Computed values

Calculations on Sr₃Fe₂O₅ (Immm, orthorhombic) with GGA-PBEsol yield a total magnetic moment per atom of 0.50 μ_B/atom.

With DFT-LDA, we obtain for an ultrathin sheet of TiGaCl₆ (R3, rhombohedral) (2-layer) a total magnetic moment per atom of 0.12 μ_B/atom.

With r2SCAN meta-GGA, we obtain for VF₃ (R3̄c, rhombohedral) a total magnetic moment per atom of 0.50 μ_B/atom.

Calculations on the (100) surface plane of ScVSn₂ (Pmn2₁, orthorhombic) (film 4.2 angstroms in thickness) with GGA-PBEsol yield a total magnetic moment per atom of 0.68 μ_B/atom.

Calculations on NaMnSb (P4/nmm, tetragonal) with DFT-LDA (remark: not the ground state) yield a total magnetic moment per atom of 1.19 μ_B/atom.

When CrTe (P63/mmc) is measured, the saturation moment per atom is 1.15 μB (NiAs-type hexagonal, 2 K, vibrating sample magnetometry). With DFT-LDA, we obtain for NiAs-type CrTe (P6₃/mmc, hexagonal) a total magnetic moment per atom of 1.65 μ_B/atom.

With r2SCAN+rVV10, we obtain for LaMnAs (P4/nmm, tetragonal) a total magnetic moment per atom of 0.95 μ_B/atom.

Calculations on Sr₂TiRuO₆ (I4/m, tetragonal) with GGA-PBE yield a total magnetic moment per atom of 0.20 μ_B/atom.

Calculations on the (111) surface plane of L12 Ni₃Fe (Pm3̄m, cubic) (film 8.1 angstroms in thickness) with PW91 yield a total magnetic moment per atom of 1.17 μ_B/atom.

Calculations on the (100) surface of PdNi5 (C2/m) (15.1 Å film) with GGA-PBE yield a total magnetic moment per atom of 0.63 μ_B/atom.

With GGA-PBE, we obtain for the (001) surface plane of FeCo₂Se₄ (C2/m, monoclinic) (film 5.4 angstroms in thickness) a total magnetic moment per atom of 0.50 μ_B/atom.

Calculations on MnNiP (Pnma, orthorhombic) with GGA-PBE yield a total magnetic moment per atom of 0.73 μ_B/atom.

With GGA-PBEsol, we obtain for TiW₂VO₈ (Cm, monoclinic) a total magnetic moment per atom of 0.08 μ_B/atom.

With GGA-PBE, we obtain for the (110) surface plane of Fe₄Ni (I4/m, tetragonal) (film 4.5 angstroms in thickness) a total magnetic moment per atom of 2.47 μ_B/atom.

With DFT-LDA, we obtain for PaS₂ (Fm3̄m, cubic) a total magnetic moment per atom of 0.29 μ_B/atom.

With GGA-PBEsol, we obtain for TiAlGa2O6 (R3) a total magnetic moment per atom of 0.10 μ_B/atom.